DFT results

Crystal & Symmetry & Case & experiment & Theory & Remark & Result \\
\hline
NaBaZrTaO6 & P4/nmm & - & - & r²SCAN & - & net moment 0.00 μB/atom \\
ScZr$_3$C$_4$ & R$\bar{3}$m & - & - & r²SCAN & - & energy of formation -0.84 eV/atom \\
pyrochlore yttrium zirconate & - & - & - & r2SCAN+rVV10 & - & density 5.47 g/cm³; energy above competing phases 56 meV/atom; cohesive energy 7.53 eV/atom \\
alpha-Al$_4$SiC$_4$ & - & (10$\bar{1}$1) surface & - & r²SCAN & may be polar & surface energy 2.06 J/m2 \\
BeSi$_4$O$_9$ & Aem2 & - & - & HSE06 & - & least vertical distance from the electrons' band to the next, near its edge, in HSE06, up to 5 eV 1.06 eV \\
GaAlS$_3$ & P321 & - & - & r2SCAN+rVV10 & - & net moment 0.00 μB/atom \\
chalcopyrite cadmium silicon phosphide & - & - & formation enthalpy = -108.8 kJ/mol & r2SCAN+rVV10 & - & energy of formation -0.28 eV/atom \\
LaMgBePN4 & P31 & - & - & r²SCAN & - & density 4.78 g/cm³; energy above competing phases 28 meV/atom; cohesive energy 5.22 eV/atom \\
H-type lanthanum disilicate & - & - & - & HSE06 & - & computed band gap 6.76 eV \\
indium monosulfide (InS) & I4/mcm & - & InS (Pnnm): band gap = 1.9 eV (single crystal, 300 K, optical measurements) & HSEsol & - & computed band gap 0.46 eV \\
HfN3ThY & P3m1 & - & - & r²SCAN & - & volume 14.2 Å³/atom \\
Zr$_2$Ge & I4/mcm & (001) surface & - & r²SCAN & - & work function 4.18 eV \\
tantalum triselenide (TaSe$_3$) & P2$_1$/m & - & - & r2SCAN+rVV10 & - & exfoliation energy 24.1 meV/Å²; exfoliation energy without the dispersion term 5.5 meV/Å² \\
ScIn$_{22}$MoSe$_{30}$S$_6$ & Cm & - & - & r2SCAN+rVV10 & - & bulk modulus 46 GPa \\
CsTi9Nb6N18 & P-31m & - & - & r²SCAN & - & volume 12.4 Å³/atom \\
Mg3Zn2O5 & I4/mmm & - & - & HSE06 with spin-orbit coupling where it matters, at 300 K & - & density-of-states mass of the electrons in HSE06 0.34 mₑ \\
W$_2$Co$_3$Si & P6$_3$/mmc & - & - & PBEsol & - & bulk modulus 314 GPa \\
Hf5Au10Zn3In2 & I4/mmm & - & - & r²SCAN & - & net moment 0.00 μB/atom \\
MnFe6Al & Cmmm & - & - & r²SCAN & - & largest atomic moment 3.77 μB; magnetisation 1.23 T; size of the spin polarisation at Fermi level 66 %; lead of parallel spins over the best other order -32 meV per magnetic atom \\
NiAs-type TiAs & P63/mmc & (10-10) surface & - & r²SCAN & - & adsorption energy of NH2 by r2SCAN -1.65 eV \\
Cs$_3$InO$_3$ & C2/m & - & - & r²SCAN & - & density 5.26 g/cm³; energy above competing phases 8 meV/atom; cohesive energy 3.37 eV/atom \\
Rb$_3$Al$_{11}$O$_{18}$ & Cm & - & - & HSE06 & - & computed least direct gap 5.20 eV \\
Ca$_4$Sc$_7$HfZr$_4$AsS$_{23}$ & P1 & - & - & r²SCAN & - & shear modulus 32 GPa; Young's modulus 79 GPa \\
Zn4Ta2O9 & P-3c1 & neutral O vacancy, O-rich & - & HSE06 & - & defect formation energy 4.64 eV \\
WRh$_3$ & P6$_3$/mmc & - & - & r²SCAN & - & bulk modulus 313 GPa \\
KTa$_{14}$Si$_{14}$N$_{35}$ & P$\bar{6}$ & - & - & r2SCAN+rVV10 & - & shear modulus 55 GPa; Young's modulus 137 GPa \\
Zr$_2$ON$_2$ & Pbca & - & - & r²SCAN & - & energy of formation -2.41 eV/atom \\
TaHSe2 & R3m & - & - & r2SCAN+rVV10 & - & energy of formation -0.86 eV/atom \\
BiRhSe & P2$_1$3 & - & - & HSE06 & - & computed least direct gap 1.03 eV \\
Na$_2$PdPtCuAg & Cm & - & - & r²SCAN & - & net moment 0.00 μB/atom \\
CsCl-type VMn & - & (100) surface & - & r²SCAN & - & surface energy 2.25 J/m2 \\
BaSr$_2$Nb$_6$F$_{20}$ & P2$_1$/m & - & - & r²SCAN & - & net moment 0.00 μB/atom \\